Lattice constant a: calculated and measured

cubic Laves phase HoRh2. Calculations give 7.461 Å with r2SCAN, 7.438 Å with r²SCAN+D4, 7.635 Å with BLYP, 7.346 Å with LDA, 7.502 Å with optB88-vdW, 7.44 Å with PBE+D3, 7.442 Å with PBE0 and 7.464 Å with rev-vdW-DF2. Measurements give 7.426 Å (C15 Cu2Mg type) and 7.425 Å (diffraction).

LaGa6 (P4/nbm). Calculations give 5.974 Å with PBEsol and 6.085 Å with r2SCAN. Experiment gives 6.094 Å (Ga6Pu type) and 6.104 Å (X-ray diffraction).

ZrCuGeAs (P4/nmm). Calculations give 3.712 Å with r2SCAN. In the lab it is 3.716 Å (single crystal, single-crystal X-ray diffraction).

URh2Si2 (I4/mmm). Calculations give 3.962 Å with PBEsol. Measurements give 4.008 Å (diffraction).

chalcopyrite AgGaSe2 (I-42d). Calculations give 6.014 Å with r2SCAN, 6.266 Å with vdW-DF2, 6.044 Å with optB88-vdW, 6.003 Å with rev-vdW-DF2, 5.836 Å with LDA, 6.028 Å with HSE06, 5.918 Å with PBEsol and 6.026 Å with PBE0. Experiment gives 5.973 Å (chalcopyrite).

DyIr2Si2 (I4/mmm). Calculations give 4.041 Å with PBEsol. Experiment gives 4.029 Å.

rhombohedral silver fulminate (AgNCO). Calculations give 15.57 Å with r2SCAN, 15.32 Å with r²SCAN+D3(BJ) and 15.64 Å with PBEsol. Experiment gives 15.427 Å (trigonal, single crystal, X-ray diffraction).

PbC4O4 (I41/amd). Calculations give 7.406 Å with HSE06. Measurements give 7.284 Å (SrADC type, tetragonal, 300 K, X-ray diffraction).

GdRu4P12 (Im-3). Calculations give 8.081 Å with PBE+U. Experiment gives 8.037 Å (skutterudite).

pyrochlore Tl2Mn2O7. Calculations give 10.08 Å with PBE+U. Measurements give 9.892 Å (single crystal, 296 K, single-crystal X-ray diffraction), 9.89 Å and 9.891 Å.

USbSe (P4/nmm). Calculations give 4.098 Å with PBEsol. Measurements give 4.173 Å (diffraction).

γ-Cu3Sn. Calculations give 6.087 Å with r2SCAN and 6.059 Å with PBEsol. In the lab it is 6.117 Å (D0_3) and 6.11 Å (γ, cF16).